We ran r2SCAN+rVV10 with independent particles and HSE06's gap on B2 thallium chloride (on the r2SCAN+rVV10 structure) and found that its electronic permittivity is 5.23. Experimentally, it has an electronic permittivity of 5 (square of refractive index, labelled sodium D line).

When orthopyroxene-type manganese metagermanate is calculated with B3LYP, the lattice constant a is 5.548 Å, the lattice constant b is 19.470 Å and the lattice constant c is 9.444 Å. Measurements on it find a = 5.437, b = 19.245, c = 9.228 Å (diffraction, on the paper's own axes).

We ran r2SCAN+rVV10 on MoNa3O4Cl (#129) and found that its formation energy is -2.23 eV per atom.

We ran r2SCAN+rVV10 on eta-Sn4Au (#68) and found that its lattice constant a is 6.539 Å, its lattice constant b is 11.780 Å and its lattice constant c is 6.498 Å. Experiment gives it a = 6.547, b = 11.757, c = 6.496 Å (X-ray diffraction, on the paper's own axes).

When BaMn2As2 (barium manganese arsenide) (#139) is calculated with revPBE, the volume is 23.3 Å³ per atom.

When perovskite BaZrS3 (Pnma) (on the r2SCAN+rVV10 structure) is calculated with G0W0 from r2SCAN, the calculated band gap is 2.14 eV. In the lab, it shows a band gap of 1.7 eV (distorted perovskite, powder, photoluminescence and diffuse reflectance).

We ran r²SCAN on Sn2LiAs2 (#166) and found that its lattice constant a is 4.002 Å and its lattice constant c is 25.710 Å.

We ran RPBE on Heusler Mn2VAl (Fm-3m) and found that its volume is 12.6 Å³ per atom.

We ran LAK on NaSb (#14) and found that its volume is 30.9 Å³ per atom. In experiments on it, the volume is 29.80 Å³/atom (diffraction).

When zircon-type lutetium orthovanadate is calculated with r2SCANh (remark: the highest of several in any direction), the LO phonon at Γ is 992 cm⁻¹.

We ran r2SCANh on LaNi12B6 (Cmc21) and found that its Debye temperature is 556 K.

We ran LDA on epsilon-iron monosilicide (#198) and found that its spin moment of Fe is 0.00 μB.